First-principles data

We ran WC on a wurtzite magnesium telluride(10-10) slab (12.0 Å film) (remark: doubtful: it includes the strain energy of another functional's geometry) and found that its surface energy is 0.32 J/m².
When a CoCu(11-20) slab [P-6m2] (3.7 Å film) is calculated with PBEsol, the surface energy is 2.35 J/m².
When a SnSi2CGe2(100) slab [Imm2] (5.6 Å film) is calculated with PBEsol, the density of states within about 0.2 eV of the Fermi level is 0.304 states/eV per atom.
We ran SevenNet-0+D3(BJ) (machine-learned potential) on the neutral Ga vacancy in GaAlAsSb [R3m] (28-atom cell, from the pure elements) and found that its formation energy is 0.93 eV.
We ran SevenNet-l3i5+D3(BJ) (machine-learned potential) on a nanosheet of HfSSe [P-3m1] (3 layers) and found that its cleavage energy is 0.43 J/m².
We ran PBEsol on a CsInO2(11-20) slab [P63/mmc] (5.1 Å film) and found that its ionization energy is 3.78 eV.
When corundum-type diindium trioxide is calculated with PBE, the volume is 13.2 Å³ per atom. In the lab, it shows a volume of 12.61 Å³/atom (diffraction).
When Hf2Se3S [Cm] is calculated with PET-OMat-S+D3(BJ) (machine-learned potential), the bulk modulus is 38 GPa.
When the (11-20) surface of CoAg [P-6m2] (6.7 Å film) is calculated with WC, the work function is 4.18 eV.
We ran PBE on wurtzite gallium(III) antimonide [P63mc] and found that its volume is 29.9 Å³ per atom.
When a GaInO3(0001) slab [R-3] (18.8 Å film) is calculated with PBE+D4, the ionization energy is 6.16 eV.
When zinc metaphosphate [C2/c] is calculated with vdW-DF-cx, the computed band gap is 4.67 eV.
We ran PBE on carbon [I41/amd] (under -1% of biaxial strain in the (001) plane) and found that its computed widest gap near the Fermi level is 4.162 eV and its computed gap between filled and empty levels is 4.162 eV. When unstrained C (diamond, Fd-3m) is measured, the band gap is 5.45 eV.
We ran r2SCAN on MgScB4 [Immm] and found that its volume is 9.8 Å³ per atom.
When Pb6S5Se [C2/m] is calculated with LAK (remark: doubtful: it includes the strain energy of another functional's geometry), the formation energy is -0.77 eV per atom.
When a W3GeSi5(010) slab [Imm2] (19.5 Å film) is calculated with PBEsol, the computed band gap is 0.00 eV.
We ran SevenNet-l3i5 (machine-learned potential) on KLiNb2O6 [C2] and found that its highest zone-centre vibration of the computed cell is 715.4 cm⁻¹.
We ran r2SCAN on a NbTiN2(11-20) slab [P3m1] (6.4 Å film) and found that its computed band gap is 0.00 eV.
When Sn3SeTe2 [P-3m1] is calculated with PBE, the volume is 31.1 Å³ per atom.
When the (100) surface of Fe2Ni3 [C2/m] (10.7 Å film) is calculated with PBEsol, the work function is 4.42 eV.
When rock-salt lithium hydride is calculated with LAK, the computed smallest direct gap is 3.949 eV.
When PtAsBr [P3m1] is calculated with PBEsol, the computed band gap is 0.00 eV.
When a Ni3Sn4(110) slab [C2/m] (7.7 Å film) is calculated with r2SCAN (remark: doubtful: it includes the strain energy of another functional's geometry), the surface energy is 1.18 J/m².
When AlGaAs2 [P3m1] is calculated with PBE+D3, the volume is 23.6 Å³ per atom.
When O substituting for N (next to 3 Mg and 2 Sn) in MgSnN2 [P-6m2] (1 in 16) is calculated with PBEsol, the substitution energy is -3.69 eV.
We ran PBE on the (001) surface of rock-salt NbC [Fm-3m] (6.7 Å film) and found that its work function is 3.52 eV. As measured, NbC (Fm-3m) has a work function of 4.02 eV (298 K).
When Cu3Ni3Se5S [P3m1] is calculated with r2SCAN, the density of states within about 0.4 eV of the Fermi level is 0.536 states/eV per atom and the energy of mixing from CuNiS2 and CuNiSe2 in the P3m1 structure is 0.677 meV/atom.
We ran LDA on an Y2Sc2InN5(100) slab [C2/m] (14.1 Å film) and found that its work function is 3.33 eV.
We ran GW (G0W0@PBE) on rhombohedral BaTiO3 [R3m] and found that its computed band gap is 4.22 eV. Experiment gives BaTiO3 (P4mm) a band gap of 3.3 eV (n-type).
We ran r2SCAN on a molybdenum tetraboride(110) slab [Immm] (7.6 Å film) and found that its surface energy is 2.10 J/m².
We ran PBEsol on a SnGe2SeTe2(010) slab [Cm] (4.2 Å film) and found that its ionization energy is 4.50 eV.
We ran PBEsol on tetragonal tungstia [P4/nmm] and found that its formation energy is -2.22 eV per atom. In the lab, WO3 (P21/c) shows a formation enthalpy of -200.84 kcal/mol (298 K, yellow form).